When AuCdLa₂Si₂ in P6̄m2 is calculated with HSE06, the calculated band gap is 0.00 eV.

When Au2ZnSiS3Te in Cm is calculated with HSE06, the calculated band gap is 1.08 eV.

We ran HSE06 on AlLuTe₄Zn in I4̄ and found that its calculated band gap is 2.57 eV.

We ran PBEsol on SnSi6C3Ge4 in Cm (+0.75% uniaxial strain along [100]) and found that its calculated band gap is 0.00 eV.

When BaPPt₂ in I4₁/amd (+1.5% biaxial strain parallel to (110)) is calculated with HSE06, the calculated band gap is 0.00 eV.

When Al₂Co₃Mn in P4/mmm is calculated with OFR2, the calculated band gap is 0.00 eV.

When Ge₃SSeTe in Cm is calculated with HSE06, the calculated band gap is 0.65 eV.

We ran mBEEF on Al₃CoIrNiZr₃ in P6̄ and found that its calculated band gap is 0.00 eV.

When Sr2Ca2Sb2Te in I4/mmm is calculated with BEEF-vdW, the calculated band gap is 0.58 eV.

We ran DD-r2SCANH on BeCd2Te3 in Cmc21 and found that its calculated band gap is 2.52 eV.

We ran r2SCAN+SOC on IrRhV₂ in Cmmm (+3.6% shear deformation between [100] and [001]) and found that its calculated band gap is 0.00 eV.

When As₃Ga₄Sb in P4̄3m is calculated with HSE06, the calculated band gap is 0.78 eV. Experimentally, GaAs0.75Sb0.25 (alloy, F-43m) has a band gap of 1.08 eV (film, 300 K, photoemission).

We ran LAK on BBrO₃Sr₂ in P321 and found that its calculated band gap is 2.61 eV.

When FeNTi in P4/nmm (uudd state) is calculated with HSE06, the calculated band gap is 0.00 eV.

We ran r2SCAN on Mn₃RhTi₄ in P4/mmm (uniaxial strain ∥ [110]: -4.5%) and found that its calculated band gap is 0.00 eV.

When Co₄InPt₅ in P4/mmm is calculated with LDA, the calculated band gap is 0.00 eV.

When CoCu₃ in Cmmm is calculated with r2SCAN, the calculated band gap is 0.00 eV.

When BiSn₂Sr₂ in Cmmm is calculated with HSE06, the calculated band gap is 0.00 eV.

We ran HSE06 on wolframite InNbO₄ and found that its calculated band gap is 4.87 eV.

When PbSrPBr in R3m (+1.5% uniaxial strain along [1-100]) is calculated with mBEEF, the calculated band gap is 1.80 eV.

When NbWAgCu in Pmm2 is calculated with HSEsol, the calculated band gap is 0.00 eV.

We ran r2SCAN-L on Cr₃IrN in Pm3̄m and found that its calculated band gap is 0.00 eV.

We ran HSE06 on As₂MnSe₂ in P3̄m1 and found that its calculated band gap is 0.00 eV.

We ran optB88-vdW on InMgNiPt in F4̄3m (uniaxial strain ∥ [111]: +1%) and found that its calculated band gap is 0.00 eV.

We ran r2SCAN+D3(BJ)-ATM on Cd₃S₆Te₂Zn₅ in P3m1 (+0.8% biaxial strain parallel to (0001)) and found that its calculated band gap is 0.74 eV.

We ran HSE06 on Cl₈K₂Mg₂Pd in C2/m and found that its calculated band gap is 3.52 eV.

When C₈H₂₆Al₂N₄ in P1̄ (under 4.5 GPa pressure) is calculated with GW (G0W0@PBE), the calculated band gap is 5.92 eV.

When rutile GeO2 in P42/mnm is calculated with HSE06, the calculated band gap is 3.82 eV. In the lab, it shows a band gap of 4.68 eV (rutile, 10 K, optical absorption).

When Pt₃S₂Se₃Te in Cm (-1.5% biaxial strain parallel to (010)) is calculated with OFR2, the calculated band gap is 0.00 eV.

We ran TASK on Cl₄CsK₂Tl in P2/m and found that its calculated band gap is 6.26 eV.

We ran HISS on Sm4SbSe3 in I4/mmm (-2% biaxial strain in the (001) plane) and found that its calculated band gap is 0.00 eV.

When BrCu₃I₂ in Imm2 is calculated with B3PW91, the calculated band gap is 2.76 eV.